First-principles data

We ran PBEsol on the (001) facet of HfTi2N3 (#71) (thickness t = 9.2 Å) and found that its E_vac − E_F is 3.34 eV.
When the (11-20) facet of Ti2VCN2 (#156) (thickness t = 4.4 Å) is calculated with PBEsol, the E_vac − E_F is 3.74 eV.
When the (100) surface of NbAs2 (C2/m) (4.1 Å film) is calculated with PBE, the E_vac − E_F is 4.95 eV.
We ran PBE on a nanosheet of ZrSnS2Te2 (remark: doubtful) and found that its E_vac − E_F is 5.43 eV.
When the (100) facet of Mg2ZnO3 (#11) (thickness t = 15.3 Å) is calculated with PBEsol+D3(BJ), the E_vac − E_F is 5.34 eV.
When the (110) surface of BeCo2Si (Fm-3m) (7.5 Å film) is calculated with PBEsol, the E_vac − E_F is 5.18 eV.
We ran PBEsol on the (11-20) facet of CdSnP2 (#160) (thickness t = 6.2 Å) and found that its E_vac − E_F is 5.14 eV.
We ran PBEsol on a neutral titanium vacancy defect in a sheet of TiZrPTe2 (simulation box of 35 atoms) (remark: doubtful) and found that its E_vac − E_F is 5.15 eV.
We ran r2SCAN on the (010) surface of ZrTi7N4 (Amm2) (7.0 Å film) and found that its E_vac − E_F is 3.59 eV.
We ran r2SCAN on the (10-10) facet of ZrReSi (#189) (thickness t = 6.0 Å) and found that its E_vac − E_F is 4.01 eV.
When the (010) surface of TiSi (Cmmm) (12.6 Å film) is calculated with r2SCAN+rVV10, the E_vac − E_F is 3.65 eV.
When a (101) film of CaCo2As2 (about 11 Å thick (on the ordered crystal's own axes), with Sb for the outermost As) is calculated with PBE (remark: doubtful: the cell isn't fully relaxed), the E_vac − E_F is 4.32 eV.
We ran PBE on the (001) facet of NiSi (#59) (thickness t = 9.4 Å) and found that its E_vac − E_F is 4.64 eV. Measurements on NiSi (Pnma) find a work function of 4.82 eV.
We ran PBEsol on the (110) facet of Ti2CN (#123) (thickness t = 4.2 Å) and found that its E_vac − E_F is 3.19 eV.
When the (11-20) surface of hexagonal FeTe (P63/mmc) (4.0 Å film) is calculated with PBEsol, the E_vac − E_F is 4.36 eV. When FeTe (P4/nmm) is measured, the work function is 4.43 eV (film, 10 layers, (001) face, UPS).
We ran PBE on the (100) facet of CoNiSi (#62) (thickness t = 9.8 Å) and found that its E_vac − E_F is 4.28 eV.
We ran PBEsol on the (100) facet of PtCu (#12) (thickness t = 14.6 Å) and found that its E_vac − E_F is 4.88 eV.
We ran vdW-DF-C09 on the (100) surface of CaAg (Cmcm) (8.2 Å film) and found that its E_vac − E_F is 2.25 eV.
When the (110) facet of TiCoNiAl (#99) (thickness t = 6.2 Å) is calculated with PBE, the E_vac − E_F is 4.07 eV.
When the (100) facet of RuCoNiCu (#119) (thickness t = 5.3 Å) is calculated with PBEsol, the E_vac − E_F is 5.05 eV.
We ran PBE on the (010) facet of ordered W0.5Mo1.5N (#44) (thickness t = 8.5 Å) and found that its E_vac − E_F is 4.00 eV.
When the (11-20) facet of ScTe2Sb3Se (#160) (thickness t = 6.2 Å) is calculated with PBE, the E_vac − E_F is 4.63 eV.
We ran rVV10 on the (110) facet of ordered CuIn0.5Al1.5 (#42) (thickness t = 8.6 Å) and found that its E_vac − E_F is 4.34 eV.
We ran LDA on the (100) facet of ordered In0.25Al0.75As (#139) (thickness t = 10.7 Å) and found that its E_vac − E_F is 4.86 eV.
When a nanosheet of TiSnSe4 (#12) (1L) is calculated with LDA, the E_vac − E_F is 5.93 eV.
When the (111) facet of La2MnGa6 (#225) (thickness t = 5.1 Å) is calculated with PW91 (remark: doubtful), the E_vac − E_F is 3.44 eV.
When the (001) surface of CoCu2 (I4/mmm) (11.0 Å film) is calculated with LDA, the E_vac − E_F is 4.99 eV.
When a sheet of ScNbS2Se2 (C2/m) (1 layer) is calculated with LDA, the E_vac − E_F is 5.98 eV.
When the (11-20) facet of WC-type NbN (#187) (thickness t = 4.4 Å) is calculated with PBEsol, the E_vac − E_F is 3.87 eV. Experimentally, NbN (phase not stated) has a work function of 3.92 eV.
We ran r2SCAN on the (010) surface of HfWO4 (Cmmm) (13.9 Å film) and found that its E_vac − E_F is 3.24 eV.
We ran PBEsol on the (101) surface of Zr2Rh (I4/mcm) (6.3 Å film) and found that its E_vac − E_F is 3.93 eV.
When the (110) facet of L21 Co2ZnGe (thickness t = 4.0 Å) is calculated with PBEsol, the E_vac − E_F is 4.84 eV.